TM predicts that rhombohedral Zn5Se3Te2 (R3m, rhombohedral) has a calculated minimum vertical band gap of 0.762 eV.

HISS gives cubic titanium manganese rhodium germanide TiMnRhGe (F-43m, cubic) (+1.6% biaxial strain in the (001) plane, other dimensions held) a calculated minimum vertical band gap of 1.997 eV, a strain energy Es of 10.93 meV/atom and a mean in-plane normal stress in the tension-positive convention of 8.148 GPa.

evGW0@r2SCAN gives trigonal sodium lithium beryllium antimonide NaLiBe2Sb2 (P-3m1, trigonal) (+1.2% uniaxial strain along [11-20]) a calculated minimum vertical band gap of 2.269 eV.

GW (G0W0@PBE) predicts that InAlN2 (P-4m2) (at 1.5 GPa) has a calculated minimum vertical band gap of 2.151 eV. Measurements on Al0.5In0.5N (alloy, wurtzite, P63mc) find an optical gap of 2.56 eV (film, sputtered on sapphire, degenerate n-type 10^20-10^21 cm-3, Burstein-Moss shifted).

hybrid DFT (HSE06) gives rhombohedral rubidium yttrium indium chloride RbYIn2Cl6 (R3, rhombohedral) a calculated minimum vertical band gap of 4.583 eV.

HSEsol gives triclinic MgCdSn2P2As2 (P1, triclinic) (+1.5% uniaxial strain along [100]) a calculated minimum vertical band gap of 1.211 eV, a strain energy Es of 0.952 meV/atom and a stress along the uniaxial loading direction (positive for tension) of 0.800 GPa.

evGW0@r2SCAN predicts that rhombohedral zinc indium gallium oxide Zn2InGa3O8 (R-3m, rhombohedral) has a calculated minimum vertical band gap of 4.262 eV.

SOGGA11 predicts that Ga3Al2As4Sb (Imm2) has a calculated minimum vertical band gap of 0.510 eV.

DFT (LDA) gives rhombohedral cesium potassium indium chloride CsK2InCl6 (R3, rhombohedral) (-1% biaxial strain in the (0001) plane) a calculated minimum vertical band gap of 3.811 eV.

hybrid DFT (HSE06) predicts that InAl2P2N (I-4m2) has a calculated minimum vertical band gap of 1.116 eV.

hybrid DFT (HSE06) predicts that MgCu2SiS4 (Pmn21) (+1% biaxial strain in the (001) plane) has a calculated minimum vertical band gap of 3.045 eV. In the lab, unstrained MgCu2SiS4 (orthorhombic, Pmn21) shows a band gap of 3.2 eV.

hybrid DFT (HSE06) predicts that rhombohedral bismuth selenide Bi2Se3 (R-3c, rhombohedral) (on the lattice of Bi2S3) has a calculated minimum vertical band gap of 1.249 eV. When unstrained Bi2Se3 (tetradymite, R-3m) is measured, the band gap is 0.27 eV (298 K).

rVV10 gives monoclinic BiSeBr (P21/m, monoclinic) (on the lattice of BiTeBr) a calculated minimum vertical band gap of 1.365 eV. As measured, BiSeBr (Pnma) has a smallest direct gap of 1.54 eV (film, room-temperature photoluminescence peak).

DFT (LDA) gives cubic zirconium platinum germanide ZrPtGe (F-43m, cubic) (at 4.5 GPa) a calculated minimum vertical band gap of 1.922 eV.

hybrid DFT (HSE06) predicts that monoclinic YScGe2O7 (C2, monoclinic) (-2.4% biaxial strain in the (001) plane) has a calculated minimum vertical band gap of 6.149 eV, a strain energy Es of 9.920 meV/atom and a mean in-plane normal stress in the tension-positive convention of -5.135 GPa.

GW (G0W0@r2SCAN) gives In4AlSb5 (R3m) a calculated minimum vertical band gap of 0.662 eV.